DFT results

Hf6NiPd5Ga6 (P-6), middle pair
functional: DFT-HSE06
DOS within ~0.4 eV of E_F: 0.259 states/eV per atom

antiperovskite MgCo3C (Pm-3m)
functional: DFT-r2SCAN
unit-cell edge length a: 3.754 Å
experiment: a = 3.802 Å (powder X-ray diffraction)

tetragonal SrAgCuSi2 (I-4m2, #119), Pt replacing Ag (PtAg), 1-in-5 replacement
functional: vdW-DF3-opt2
DOS within ~0.4 eV of E_F: 0.352 states/eV per atom

rhombohedral GeBi2S4 (R-3m, #166), 2D sheet, 1L
functional: DFT-HSE06
EA: 5.1 eV

monoclinic FeCo2 (110) (C2/m, #12), 3.4-Å-thick slab
functional: DFT-PBEsol
total magnetic moment per atom: 2.2 μB per atom

monoclinic TiTaO4 (P2_1/c, #14)
functional: DFT-PBEsol
DOS within ~0.4 eV of E_F: 0.531 states/eV per atom
spin polarization P close to the Fermi level: 34.14 %
Hill shear modulus: 96.04 GPa
Hill-averaged Young's modulus: 252.0 GPa
maximum atom-resolved spin moment: 0.400 μB
ν_H: 0.312

rhombohedral Sc4Co2Au (0001) (R-3m, #166), 7.1-Å-thick slab
functional: MS-B86bl
remark: doubtful: it includes the strain energy of another functional's geometry
surface energy per unit area: 1.2 J/m²

Cd3Zn4Te7 (R3m), Ga substituting for Zn (site 4 of 4), 8.33% Ga
functional: DFT-r2SCAN
calculated energy gap between occupied and unoccupied states: 0.000 eV